Simulation summary

DFT (LDA) gives a (112̄0) slab of rhombohedral yttrium orthoaluminate (YAlO₃) (R3̄c, No. 167) (7.9 Å slab) (remark: doubtful: it includes the strain energy of another functional's geometry) a surface energy of 1.80 J/m^2.
DFT-PBEsol gives the (100) surface of rutile VO2 (P42/mnm) (4.5 Å film) a D(E) averaged from about 0.2 eV below to about 0.2 eV above EF of 0.388 states/eV per atom, an electron spin polarization in an energy window around EF of 97.09 % and a maximum atom-resolved spin moment of 1.020 Bohr magnetons.
DFT-PBE gives a (112̄0) slab of rhombohedral Ga₅As₂Sb₃ (R3m, No. 160) (8.5 Å slab) an average nearest-neighbor distance ⟨dNN⟩ of 2.576 Å, an extent of the slab's atomic coordinates along the surface normal of 7.313 Å and a shortest interatomic contact of 2.461 Å.
DFT-r2SCAN predicts that a neutral Cu interstitial in trigonal Ga₂AsSb (P3m1, No. 156) (supercell of 36 atoms) has a maximum atomic displacement in the host lattice of 0.106 Å.
DFT-PBE gives hexagonal InAlO₃ (P6₃/mmc, No. 194) a lattice parameter a of 3.287 Å and a lattice parameter c of 12.03 Å.
PET-OMat-S (machine-learned potential) predicts that a neutral Fe vacancy in tetragonal V₂FePd (P4/mmm, No. 123) (32 atoms per supercell, pure elements as reference) has a formation energy E_f of 2.10 eV.
DFT-PBE gives the (111) surface of fcc Ir (Fm-3m) (4.5 Å film) a work function Φ of 5.44 eV. In experiments on it, the work function is 5.76 eV (fcc, single crystal, (111) face, field emission retarding potential).
CHGNet 0.3.0 (machine-learned potential) gives cubic indium nitride (InN) (F4̄3m, No. 216) a volume per atom of 16.1 Å³/atom. Experiment gives InN (P63mc) a volume of 15.39 Å³/atom (diffraction).
DFT (LDA) predicts that a (100) slab of B27 titanium monosilicide (6.5 Å slab) (remark: doubtful: it includes the strain energy of another functional's geometry) has a surface energy of 2.57 J/m^2.
DFT-HSE06 predicts that cubic silver oxide (Pn3̄m, No. 224) has a calculated band gap of 1.09 eV. Measurements on it find a band gap of 1.2 eV.
DFT-PBE gives Y on the Lu site in rock-salt lutetium monoselenide (1 in every 16 substituted) a D(E) averaged from about 0.4 eV below to about 0.4 eV above EF of 0.500 states/eV per atom.
MACE-MPA-0 (machine-learned potential) predicts that trigonal BaSr₂Sn₃O₉ (P3̄m1, No. 164) has a Debye temperature derived from elastic moduli of 485.0 K.
WC predicts that a (100) slab of θ-alumina (11.6 Å slab) (remark: doubtful: it includes the strain energy of another functional's geometry) has a surface energy of 0.99 J/m^2. Experimentally, Al2O3 (phase not stated) has a mean surface energy of 0.905 J/m² (face).
WC predicts that a (110) slab of B2 AgSc (12.0 Å slab) (remark: doubtful: it includes the strain energy of another functional's geometry) has a surface energy of 1.40 J/m^2.
DFT-PBE gives a (001) slab of orthorhombic Ta₂TiC₃ (Immm, No. 71) (9.4 Å slab) a work function Φ of 4.07 eV.
DFT-HSE06 gives rhombohedral Cd₂TiSnO₆ (R3, No. 146) (remark: doubtful: it includes the strain energy of another functional's geometry) an enthalpy of mixing ΔH_mix from the R3̄ end members CdTiO₃ and CdSnO₃ of 26.09 meV atom⁻¹.
HSE06@PBE gives a (110) slab of rock-salt barium oxide (Fm3̄m, No. 225) (7.9 Å slab) an EA of 0.99 eV. In experiments on BaO (Fm-3m), the electron affinity is 1 eV (single crystal, approximate value, optical).
DFT-PBEsol gives As on the C site (site 5 of 6) in trigonal TaSiC₂ (P3m1, No. 156) (1 in every 18 substituted) a substitution energy E_sub of 0.93 eV.
DFT (LDA) gives In on the Tl site in antiperovskite Y₃TlC (Pm3̄m, No. 221) (1 in every 8 substituted) (remark: doubtful: it includes the strain energy of another functional's geometry) a substitution energy E_sub of -0.07 eV.
DFT-PBE predicts that S on the As site in rhombohedral InAlAsSb (R3m, No. 160) (1 in every 7 substituted) (remark: doubtful) has a D(E) averaged from about 0.4 eV below to about 0.4 eV above EF of 0.139 states/eV per atom.
DFT-r2SCAN gives orthorhombic TiCoNi₂Al₂ (Amm2, No. 38) a lattice parameter a of 4.058 Å, a length of lattice vector b of 4.049 Å, a lattice parameter c of 9.007 Å, a volumetric mass density of 6.242 g/cc, an average nearest-neighbor distance ⟨dNN⟩ of 2.419 Å and a shortest interatomic contact of 2.393 Å.
PBE+D3(BJ) gives an isolated sheet of β-triniobium octabromide (3 ML) an energy of cleavage of 0.37 J/m^2.
DFT-PBE gives Ta substituting for Sn in Pb2SnO4 (P42/mbc) (1 in 4) a lattice parameter a of 8.918 Å, a lattice parameter c of 6.507 Å, an avg. dopant–NN distance (6 neighbors) of 2.027 Å and a ΔV_atom/V_atom of 0.269 %.
PET-OMat-S (machine-learned potential) gives a neutral Sb vacancy (8-fold site) in tetragonal Hf₂GaSb₃ (P4̄m2, No. 115) (24 atoms per supercell, pure elements as reference) a formation energy E_f of 1.98 eV.